Calculated properties

According to r2SCAN+SOC, kesterite Cu2ZnSnS4 (+1.2% (001) biaxial strain) has a calculated Eg^dir of 0.415 eV. At the GW (G₀W₀@HSE06) level, ordered Mg0.5Hg0.5Se0.75Te0.25 [P3m1, No. 156] (-1% (0001) biaxial strain) shows a calculated Eg^dir of 1.079 eV. At the r2SCANh level, GeSi2 [P-3m1, No. 164] (+0.5% (0001) biaxial strain) shows a calculated Eg^dir of 1.874 eV. At the revPBE0 level, BaS3 [P-421m, No. 113] shows a calculated Eg^dir of 3.318 eV. Experimentally, BaS3 (P-421m) has an optical gap of 2.6 eV (give or take 0.1, at room temperature, from a Tauc plot of transmittance, on a polycrystalline film). At the r2SCAN+D4 level, AgZnAlS3 [Cm, No. 8] (lattice fixed to that of AgZnGaS3) shows a calculated Eg^dir of 1.877 eV. According to GW (G₀W₀@HSE06), Al5N2P3 [R3m, No. 160] (lattice fixed to that of Al5N2As3) has a calculated Eg^dir of 1.043 eV. At the RS-DDH level, Ba2Sr2P2O [I4/mmm, No. 139] (+2% biaxial (001) strain at constant perpendicular cell length) shows a calculated Eg^dir of 1.486 eV. According to HSE06, tetragonal Cu2HgI4 (+3% strain along [001], no Poisson relaxation) has a calculated Eg^dir of 1.905 eV, a strain energy of 2.179 meV atom⁻¹ and a uniaxial stress (tension positive) of 0.672 GPa. In the lab, Cu2HgI4 (I-42m) shows a band gap of 1.96 eV (film, optical measurement).